According to SevenNet-l3i5 (machine-learned potential), Pb2GeSiO8 (space group #35) (keeping the Sn2GeSiO8 lattice) (remark: without LO-TO splitting) has a highest zone-center phonon of 795 cm⁻¹.
According to PET-OMat-S (machine-learned potential), SnGeSb4Se8 (space group #10) (remark: without LO-TO splitting) has a highest zone-center phonon of 192 cm⁻¹.
According to PET-OMAD-S (machine-learned potential), LiMg2Pt (space group #225) ((111) plane strained biaxially by +2%) (remark: without LO-TO splitting) has a highest zone-center phonon of 369 cm⁻¹.
According to MACE-MPA-0 (machine-learned potential), TaNbCo4 (space group F-43m) (remark: without LO-TO splitting) has a highest zone-center phonon of 324 cm⁻¹.
At the r2SCAN meta-GGA level, KMgP (space group #129) (remark: without LO-TO splitting) shows a highest zone-center phonon of 349 cm⁻¹.
At the DFT-LDA level, SnGeTe2 (space group Cm) (remark: without LO-TO splitting) shows a highest zone-center phonon of 149 cm⁻¹.
At the SevenNet-0 (machine-learned potential) level, PtPdGeSi (space group #26) (remark: without LO-TO splitting) shows a highest zone-center phonon of 326 cm⁻¹.
At the vdW-DF2 level, PbTiCl6 (space group #146) (remark: without LO-TO splitting) shows a highest zone-center phonon of 298 cm⁻¹.
At the DFT-LDA level, cubic LaAlO3 (-4.5% axial strain in the [111] direction) (remark: without LO-TO splitting) shows a highest zone-center phonon of 748 cm⁻¹.
According to vdW-DF-C09, Sn4CdS5 (space group #119) (remark: doubtful: it relaxed to a cell whose proportions differ from the given one's by over 8%; without LO-TO splitting) has a highest zone-center phonon of 291 cm⁻¹.
According to PET-OMAD-S (machine-learned potential), Y2Ga3Al3N8 (space group #6) (remark: without LO-TO splitting) has a highest zone-center phonon of 846 cm⁻¹.
According to PBE+D3(BJ), HfPtS4 (space group #10) ((100) plane strained biaxially by -3.6%, remaining dimensions unchanged) (remark: without LO-TO splitting) has a highest zone-center phonon of 368 cm⁻¹.
At the DFT (PBEsol) level, Ga5InN6 (space group #146) (remark: without LO-TO splitting) shows a highest zone-center phonon of 675 cm⁻¹.
At the MACE-MPA-0 (machine-learned potential) level, Sb4PO4I (space group #12) (remark: without LO-TO splitting) shows a highest zone-center phonon of 507 cm⁻¹.
At the SevenNet-l3i5+D3(BJ) (machine-learned potential) level, HfSSe (space group P21/m) (remark: without LO-TO splitting) shows a highest zone-center phonon of 315 cm⁻¹.
At the r2SCAN meta-GGA level, SbAs (space group R3m) (+3% shear strain between [11-20] and [0001]) (remark: without LO-TO splitting) shows a highest zone-center phonon of 197 cm⁻¹.
According to DFT (PBE), double perovskite Ba2ScNbO6 (remark: without LO-TO splitting) has a highest zone-center phonon of 760 cm⁻¹.
At the CHGNet 0.3.0 (machine-learned potential) level, GaAl3N4 (space group #115) ((110) plane strained biaxially by -3.6%) (remark: without LO-TO splitting) shows a highest zone-center phonon of 721 cm⁻¹.
According to rev-vdW-DF2, AlPS4 (space group #23) ((001) plane strained biaxially by +2.4%, remaining dimensions unchanged) (remark: without LO-TO splitting) has a highest zone-center phonon of 552 cm⁻¹.
At the DFT (PBE) level, hcp Os ((11-20) plane strained biaxially by +1%) (remark: without LO-TO splitting) shows a highest zone-center phonon of 199 cm⁻¹.
At the SevenNet-l3i5 (machine-learned potential) level, In2AsSb (space group #156) ((0001) plane strained biaxially by +1%) (remark: without LO-TO splitting) shows a highest zone-center phonon of 196 cm⁻¹.
According to vdW-DF-cx, Ti3InN (space group Pm-3m) (+2.25% uniaxial strain along [110], other dimensions held) (remark: without LO-TO splitting) has a highest zone-center phonon of 576 cm⁻¹.
According to rigid-ion Morse (force field), anatase-type SnO2 (space group I41/amd) (remark: without LO-TO splitting) has a highest zone-center phonon of 773 cm⁻¹. In experiments on SnO2 (rutile, P42/mnm), the highest zone-centre phonon is 779.2 cm⁻¹ (powder, Raman).
At the DFT (PBE) level, a 2D slab of Ge2SSe (in-plane ε_xx = ε_yy = -1%) (remark: without LO-TO splitting) shows a highest zone-center phonon of 307 cm⁻¹.
At the DFT (PBEsol) level, γ-LiBO2 (-0.5% axial strain in the [001] direction) (remark: without LO-TO splitting) shows a highest zone-center phonon of 958 cm⁻¹.
According to bond-order (force field), hexagonal CdSe (-2% axial strain in the [0001] direction) (remark: without LO-TO splitting) has a highest zone-center phonon of 231 cm⁻¹.
At the EAM (force field) level, L10 NiFe (at p = 3 GPa) (remark: without LO-TO splitting) shows a highest zone-center phonon of 528 cm⁻¹.
According to PET-OMat-S (machine-learned potential), VIrSi (space group #189) (remark: without LO-TO splitting) has a highest zone-center phonon of 434 cm⁻¹.
At the DFT (PBEsol) level, GaAlSbAs (space group #160) (remark: without LO-TO splitting) shows a highest zone-center phonon of 323 cm⁻¹.
According to MACE-MPA-0 (machine-learned potential), Ca4Al2TaNbO12 (space group #139) (remark: without LO-TO splitting) has a highest zone-center phonon of 994 cm⁻¹.
According to DFT (PBEsol), KH2PO3S (space group #8) ((100) plane strained biaxially by +2%) (remark: without LO-TO splitting) has a highest zone-center phonon of 2309 cm⁻¹.
At the GFN1-xTB (tight binding) level, wurtzite AlAs (space group P63mc) (-3% biaxial strain in the (10-10) plane) (remark: without LO-TO splitting) shows a highest zone-center phonon of 378 cm⁻¹. Measurements on unstrained AlAs (zinc blende, F-43m) find a highest zone-centre phonon of 363 cm⁻¹ (Raman).